* In2GaAlN4 [P3m1, No. 156]: DFT-PBE calculated widest gap near the Fermi level 0.532 eV, calculated gap between filled and empty levels 0.532 eV
* MgZn2S2Se [P3m1, No. 156], substitutional I impurity at the Se site, ε_biaxial = +1.5%, strain plane (0001) in the ordered-cell basis, doping level 1/4: revTPSS calculated widest gap near the Fermi level 1.716 eV, calculated gap between filled and empty levels 0.000 eV
* wurtzite gallium(III) nitride: PW91 calculated widest gap near the Fermi level 1.955 eV, calculated gap between filled and empty levels 1.955 eV; vs lab value: band gap 3.39 eV (2H, 300 K)
* InGa3N4 [Amm2], neutral H interstitial, under -0.5% of biaxial strain in the (010) plane ({110} on the underlying cubic axes), 32-atom cell: DFT-PBE calculated widest gap near the Fermi level 0.806 eV, calculated gap between filled and empty levels 0.000 eV; vs lab value: InGa3N4 (alloy, P63mc): band gap 2.55 eV (film, 105 nm, 295 K, optical transmission)
* gold monobromide (AuBr), 2D form: DFT-HSE06 calculated widest gap near the Fermi level 3.051 eV, calculated gap between filled and empty levels 3.051 eV
* ScAl2N3 [Immm]: DFT-r2SCAN calculated widest gap near the Fermi level 1.776 eV, calculated gap between filled and empty levels 1.776 eV
* W4SeTe7 [Cm, No. 8], substitutional Sb impurity at the Te site (site 6 of 7), 1 of 14 replaced: rVV10 calculated widest gap near the Fermi level 0.407 eV, calculated gap between filled and empty levels 0.000 eV
* MgZnSe2 [P63mc], neutral Mg vacancy, 32-atom cell: DFT-PBE (remark: doubtful: the moment doesn't fit the electron count, so bands are partly filled on this k-mesh) calculated widest gap near the Fermi level 1.249 eV, calculated gap between filled and empty levels 0.000 eV
* Ga3Al2As4Sb [R3m, No. 160]: HSEsol calculated widest gap near the Fermi level 0.741 eV, calculated gap between filled and empty levels 0.741 eV
* YSi2NbO8 [I-4, No. 82], substitutional P impurity at the O site (site 1 of 2), 1 of 16 replaced: HSE06@PBE calculated widest gap near the Fermi level 1.449 eV, calculated gap between filled and empty levels 1.154 eV, net spin moment of the cell 1 μB, largest spin moment on one atom 0.567 μB
* Sn4S7Se [Pm, No. 6], substitutional As impurity at the S site (site 7 of 7), 1 of 14 replaced: DFT-HSE06 (remark: doubtful) calculated widest gap near the Fermi level 0.371 eV, net spin moment of the cell 1 μB
* cadmium selenochromite (CdCr2Se4) [I4_1/amd, No. 141]: HSEsol calculated widest gap near the Fermi level 1.176 eV, calculated gap between filled and empty levels 1.176 eV, largest spin moment on one atom 3.172 μB; vs lab value: CdCr2Se4 (spinel): band gap 1.3 eV (direct)
* anti-CdCl2-type cesium monoxide: revPBE+D3(BJ) calculated widest gap near the Fermi level 0.846 eV, calculated gap between filled and empty levels 0.846 eV; vs lab value: band gap 2.0 eV (n-type)
* niobium(IV) bromide (NbBr4) [C2/m, No. 12], substitutional Te impurity at the Br site (site 3 of 3), with 4.17% tellurium: DFT (LDA) (remark: doubtful: the moment doesn't fit the electron count, so bands are partly filled on this k-mesh) calculated widest gap near the Fermi level 0.654 eV, calculated gap between filled and empty levels 0.000 eV
* Cd4ZnS3Se2 [Cm], As substituting for S (site 1 of 3), 1 in 9: rSCAN (remark: doubtful: the moment doesn't fit the electron count, so bands are partly filled on this k-mesh) calculated widest gap near the Fermi level 0.844 eV, calculated gap between filled and empty levels 0.000 eV
* Al3GaO6 [R3, No. 146], substitutional Ti impurity at the Ga site, 1 of 4 replaced: DFT-PBE calculated widest gap near the Fermi level 4.222 eV, calculated gap between filled and empty levels 0.000 eV; vs lab value: Al3GaO6 (alloy, R-3c): band gap 7.88 eV (film, XPS energy-loss onset)
* β-trisilicon tetranitride, neutral Si vacancy, calculated in a cell of 28 atoms: vdW-DF calculated widest gap near the Fermi level 3.583 eV, calculated gap between filled and empty levels 0.000 eV; vs lab value: undoped Si3N4 (amorphous): band gap 5.0 eV (298 K)
* α-PbO2-type GeO2 [Pbcn]: HSEsol calculated widest gap near the Fermi level 3.776 eV, calculated gap between filled and empty levels 3.776 eV; vs lab value: GeO2 (rutile, P42/mnm): band gap 4.6 eV
* rhombohedral Ca3SiO5 [R3m], neutral O vacancy (site 2 of 9), 27-atom cell: DFT-PBEsol calculated widest gap near the Fermi level 2.357 eV, calculated gap between filled and empty levels 2.357 eV
* In3Al2N5 [R3m, No. 160]: DFT-PBE calculated widest gap near the Fermi level 0.397 eV, calculated gap between filled and empty levels 0.397 eV; vs lab value: Al0.40In0.60N (alloy, P63mc): optical gap 2.3 eV (film, 298 K, apparent gap, high residual carrier concentration, optical transmittance)
* hafnium titanate (HfTiO4) [C2/m, No. 12], neutral interstitial H atom, calculated in a cell of 36 atoms: HSEsol calculated widest gap near the Fermi level 3.677 eV, calculated gap between filled and empty levels 1.315 eV, net spin moment of the cell 1 μB, largest spin moment on one atom 0.603 μB; vs lab value: HfTiO4 (orthorhombic, Pbcn): optical gap 3.42 eV (nanostructure, nanocrystalline sputtered film, allowed indirect transition, optical transmission)
* CdZn2S3 [P3m1, No. 156], substitutional In impurity at the Cd site (site 2 of 2), 1 of 6 replaced: DFT-PBEsol calculated widest gap near the Fermi level 1.049 eV, calculated gap between filled and empty levels 0.000 eV
* Ag4Br3Cl [Pm-3m, No. 221], substitutional Pb impurity at the Ag site (next to 4 Br and 2 Cl), 1 of 16 replaced: AM05 calculated widest gap near the Fermi level 0.971 eV, calculated gap between filled and empty levels 0.000 eV
* AlGaAs2 [Cm, No. 8]: optB88-vdW calculated widest gap near the Fermi level 1.131 eV, calculated gap between filled and empty levels 1.131 eV
* InAl3As4 [Amm2, No. 38], neutral As vacancy (next to 4 Al), calculated in a cell of 32 atoms: DFT-PBE (remark: doubtful: the moment doesn't fit the electron count, so bands are partly filled on this k-mesh) calculated widest gap near the Fermi level 0.376 eV, calculated gap between filled and empty levels 0.000 eV
* YAlPAs [Pmm2], S substituting for P, 1 in 8: DFT-PBE calculated widest gap near the Fermi level 0.568 eV, calculated gap between filled and empty levels 0.000 eV
* Zn2SSe [P3m1, No. 156]: r2SCAN0 calculated widest gap near the Fermi level 3.450 eV, calculated gap between filled and empty levels 3.450 eV
* KInTe2 [I4/mcm, No. 140], neutral In vacancy, calculated in a cell of 32 atoms: DFT-PBEsol calculated widest gap near the Fermi level 1.026 eV, calculated gap between filled and empty levels 0.000 eV
* GaAlO3 [R32, No. 155]: optB88-vdW calculated widest gap near the Fermi level 3.729 eV, calculated gap between filled and empty levels 3.729 eV; vs lab value: GaAlO3 (alloy, R-3c): band gap 6.45 eV (film, XPS energy-loss onset)
* InAl3N4 [Pm, No. 6]: DFT (LDA) calculated widest gap near the Fermi level 2.020 eV, calculated gap between filled and empty levels 2.020 eV
* CaMg2Bi2 [P-3m1], Sb substituting for Bi, 1 in 12: HSE06@PBE calculated widest gap near the Fermi level 1.241 eV, calculated gap between filled and empty levels 1.241 eV
* SnSiO4 [Cmmm, No. 65]: DFT (LDA) calculated widest gap near the Fermi level 2.159 eV, calculated gap between filled and empty levels 2.159 eV